First-principles data

HSE06+D3 run on Mg4ZnSe5 (R3m) finished: magnetic moment = 0.00 μB per atom
r2SCAN+U run on calcite-type vanadium borate finished: atomic volume = 9.0 Å³/atom [experiment: volume 8.64 Å³/atom (diffraction)]
r2SCAN meta-GGA run on BaIn2Ge2 (P-3m1) finished: enthalpy of formation = -0.45 eV/atom
HSE06 hybrid DFT run on Sr2SeCl2 (P-3m1) finished: calculated lowest direct bandgap = 4.61 eV
r2SCAN+rVV10 run on InAlSb2 (P-4m2) finished: shear modulus of elasticity = 27 GPa, Young modulus = 68 GPa
r2SCAN+rVV10 run on AlSiTe (R-3m) finished: atomic volume = 27.1 Å³/atom
r2SCAN meta-GGA run on Ca6Si6O17(OH)2 (P-1) finished: bulk elastic modulus = 78 GPa
DD-RSH-CAM with spin-orbit coupling run on GaAl2N3 (Cm) finished: calculated band gap = 5.41 eV [experiment: GaAl2N3 (alloy, P63mc): band gap 4.87 eV (film, optical transmittance and reflectance)]
r2SCAN+rVV10 run on BaSrSiO4 (P21/m) finished: enthalpy of formation = -3.29 eV/atom
r2SCAN meta-GGA run on BaMn2O3 (Immm) finished: atomic volume = 14.1 Å³/atom [experiment: volume 14.23 Å³/atom (diffraction)]
PBEsol+DMFT at 600 K, paramagnetic run on NaV2O4 (Pmmn) finished: maximum DMFT instantaneous local moment √⟨m_z²⟩ = 2.14 Bohr magnetons, largest screened local moment along one axis from paramagnetic DMFT = 1.87 Bohr magnetons, E_g (DMFT, paramagnetic) = 0.29 eV
r2SCAN meta-GGA run on Zr2Co2In (P4/mbm), (111) surface finished: E_surf = 1.88 J m⁻²